MACE-MPA-0 (machine-learned potential) gives orthorhombic ordered Mg0.5Zn0.5O (space group #31) (biaxially strained by -0.8% in the (001) plane) a strain energy of 0.698 meV atom⁻¹ and a mean in-plane stress (negative in compression) of -1.080 GPa.

DFT-PBEsol gives ZrNbW2Ge2 (space group P4mm) (remark: doubtful: the cell is unstable against strain in DFT) a C11 of 211.8 GPa, a C12 of 270.9 GPa, a C13 of 120.1 GPa, a C33 of 371.4 GPa and a C44 of 76.44 GPa.

DFT-PBEsol gives AgBiOTe (space group P4/nmm) a cell volume per atom of 20.5 Å3/atom.

HSE12 gives ε-titanium(II) oxide (biaxially strained by +4.5% in the (0001) plane, cell otherwise fixed) a lowest ω_opt(Γ) (< 0 if imaginary) of 246.8 cm^-1.

rev-vdW-DF2 predicts that orthorhombic Tl2BaSe4 (space group #66) has a polycrystalline transverse sound velocity of 1.444 km s⁻¹ and an elastic Debye temperature θD of 149.1 K.

DFT-PBEsol predicts that cubic perovskite potassium zinc trifluoride has a cell volume per atom of 13.3 Å3/atom. In experiments on it, the volume is 13.29 Å³/atom (diffraction).

DFT (r2SCAN) predicts that A15 Nb3Si (-0.5% strain applied along the [110] axis) has a cell volume per atom of 16.5 Å3/atom. When unstrained Nb3Si (Pm-3m) is measured, the volume is 18.79 Å³/atom (diffraction).

DFT-PBEsol gives rhombohedral Hg2Cd2MgTe5 (space group #160) a lowest ω_opt(Γ) (< 0 if imaginary) of 16.65 cm^-1.

r2SCAN+D3(BJ)-ATM predicts that orthorhombic ScGe (scandium monogermanide) (space group #63) has a density of states within about 0.2 eV of the Fermi energy of 0.470 states/eV per atom, a ⟨vF⟩ of 4.775 10⁵ m/s, a ħω_p (directional average) of 3.961 eV and an orientation-averaged ρλ product of 16.03 10⁻¹⁶ Ω m².

DFT (r2SCAN) gives monoclinic Ga5N2PAs2 (space group #8) a cell volume per atom of 17.0 Å3/atom.

DFT (LDA) predicts that antifluorite sodium monosulfide (space group #225) has a calculated band-gap energy of 2.49 eV.

hybrid DFT (HSE06) predicts that orthorhombic Al3P2As (space group #44) (biaxially strained by +0.8% in the (001) plane) has a calculated Eg (direct) of 2.319 eV.